According to PET-OMAD-S (machine-learned potential), Sn2Si3Ge5 (Imm2) (+1% biaxial strain in the (001) plane) has a volume of 24.1 Å³ per atom. At the WC level, PbCaZr₂O₆ (P4/mmm) shows a computed band-gap energy of 2.82 eV. According to PET-OMAD-S (machine-learned potential), HfZr₂N₃ (P6̄m2) has a bulk elastic modulus of 232 GPa. At the DFT-LDA level, AsAlNP (R3m) (remark: doubtful: the gap is so narrow that the bands may be crossed or inverted) shows a computed direct gap E_g,dir of 0.925 eV. At the DFT (PBE) level, Hg2SSe (P3m1) shows a bulk elastic modulus of 46 GPa. At the PBEsol+D3(BJ) level, Rb₂LiBiCl₆ (P4/mmm) shows a volume of 29.1 Å³ per atom. According to DFT (PBE), Ag3NbS4 (P-43m) (remark: without LO-TO splitting) has a highest-frequency Γ mode without LO–TO splitting of 378 1/cm. According to DFT (PBE), ScF₃ (Fm3̄m) (remark: without LO-TO splitting) has a highest-frequency Γ mode without LO–TO splitting of 427 1/cm. Experimentally, ScF3 (Pm-3m) has a highest zone-centre phonon of 520 cm⁻¹ (powder, infrared absorption band). At the PET-OMAD-S+D3(BJ) (machine-learned potential) level, Al₈Te₃Se₃S₂ (Pm) shows an arithmetic mean of the Voigt and Reuss shear moduli of 15.82 GPa, a VRH Young's modulus of 40.93 GPa and an isotropic Poisson ratio (VRH) of 0.294. According to DFT (PBE), W₂AlN (P6₃/mmc) ((112̄0) in-plane biaxial strain of -3%) has a computed band-gap energy of 0.00 eV. According to DFT (PBE), Al₂PSb (R3m) has a computed band-gap energy of 0.42 eV. According to Stillinger-Weber (force field), Cd₂Hg₂ZnTe₅ (R3m) ((0001) in-plane biaxial strain of +0.75%) has an energy relative to the unstrained structure of 0.932 meV per atom and an average in-plane stress (tensile positive) of 0.602 GPa. At the PW91 level, ScAlN2 (R3m) shows a mean high-frequency relative permittivity of 5.917, a direction-averaged n(0) of 2.432 and an optical birefringence (extraordinary minus ordinary) of -0.060. According to AM05, an atomically thin sheet of Sn₂S₃Se (remark: doubtful) has an electron effective mass m* of 0.34 m_e. At the PET-OMat-S (machine-learned potential) level, an atomically thin sheet of SnI₂ (remark: without LO-TO splitting) shows a highest-frequency Γ mode without LO–TO splitting of 139 1/cm. At the PET-MAD-S 1.6 (machine-learned potential) level, Heusler LaAg₂In ((110) in-plane biaxial strain of -1.5%) shows an energy relative to the unstrained structure of 1.755 meV per atom and an average in-plane stress (tensile positive) of -0.845 GPa. According to DFT (PBEsol), CuAl₃ (P4/mmm) has an electronic density of states near the Fermi level (within about 0.2 eV) of 0.295 states/eV per atom, an arithmetic mean of the Voigt and Reuss shear moduli of 52.91 GPa, a VRH Young's modulus of 134.6 GPa, a ΔE relative to C2/m of -48.04 meV per atom, an isotropic Poisson ratio (VRH) of 0.272 and an aggregate compressional wave velocity V_P of 6.437 km s⁻¹. At the PET-MAD-S 1.6 (machine-learned potential) level, CuPt-ordered GaAlAs2 (R3m) (+2% biaxial strain in the (0001) plane, other dimensions held) shows an energy relative to the unstrained structure of 9.258 meV per atom and an average in-plane stress (tensile positive) of 3.086 GPa. At the DFT (PBE) level, Sn₃C (Pmn2₁) shows an electronic density of states near the Fermi level (within about 0.2 eV) of 0.411 states/eV per atom. According to DFT (PBEsol), Sn₃Si₂ (Cm) ((001) in-plane biaxial strain of -3%) has an energy relative to the unstrained structure of 17.89 meV per atom and an average in-plane stress (tensile positive) of -3.392 GPa. According to HSEsol, GaAl₄PAs₄ (R3m) ((0001) in-plane biaxial strain of +1%) has a computed band-gap energy of 1.90 eV. At the r2SCAN+rVV10 level, SnSiTe (P4/nmm) ((001)-plane biaxial strain: +2.4%, cell clamped out of plane) shows an electronic density of states near the Fermi level (within about 0.2 eV) of 0.390 states/eV per atom and an average in-plane stress (tensile positive) of 3.260 GPa. According to optB88-vdW, BaSrTi₂O₆ (I4mm) has a computed band-gap energy of 1.82 eV. When BaSrTi2O6 (alloy, Pm-3m) is measured, the band gap is 3.46 eV (film, optical absorption edge). At the PET-OMat-S (machine-learned potential) level, FeCoGeSi (P2₁) ((001) in-plane biaxial strain of +0.5%) shows an energy relative to the unstrained structure of 0.536 meV per atom and an average in-plane stress (tensile positive) of 1.467 GPa. At the DFT (PBE) level, LaYAl2O6 (R32) shows a softest optical mode frequency at q = 0 (negative if unstable) of -83.78 1/cm, a mean high-frequency relative permittivity of 4.461, a direction-averaged n(0) of 2.112 and an optical birefringence (extraordinary minus ordinary) of -0.037. At the DFT (PBEsol) level, PbSn (F222) shows a unit cell dimension a of 3.204 Å, a unit cell dimension b of 8.448 Å, a cell length c of 42.98 Å, a mass per unit volume of 9.302 g/cm^3, a ⟨d_NN⟩ of 3.092 Å and a shortest distance between lead and a neighbouring atom of 3.099 Å. At the r2SCAN+D3(BJ) level, Se (Pbam) (remark: doubtful) shows an avg. Fermi velocity v_F of 12.06 10⁵ m/s. According to DFT (PBEsol), corundum-type In2O3 (R-3c) (+1.5% shear strain between [1-100] and [0001]) has a softest optical mode frequency at q = 0 (negative if unstable) of 121.5 1/cm. According to DFT (PBEsol), MoN (P6₃/mmc) ((0001) in-plane biaxial strain of -1%) has an electronic density of states at the Fermi level N(E_F) of 0.360 states/eV per atom, an energy relative to the unstrained structure of 5.133 meV per atom and an average in-plane stress (tensile positive) of -7.988 GPa. At the HSE06 hybrid DFT level, ZnCdCu₄Si₂Se₈ (Pm) shows a computed band-gap energy of 1.64 eV. According to DFT (PBEsol), Sr (Im3̄m) has a mass per unit volume of 2.840 g/cm^3, a ⟨d_NN⟩ of 4.052 Å, a unit cell dimension a of 4.679 Å and a mean Sr-site bond distance (CN = 8) of 4.052 Å. When it is measured, the density is 2.52 g/cm³ (γ, bcc, high-temperature phase, actual measurement temperature unclear) and a = 4.87 Å (γ, cI2, above 605 °C). At the WC level, PbCd₂SSe₂ (P3̄m1) ((0001) in-plane biaxial strain of +2.4%) shows an energy relative to the unstrained structure of 7.887 meV per atom and an average in-plane stress (tensile positive) of 2.176 GPa.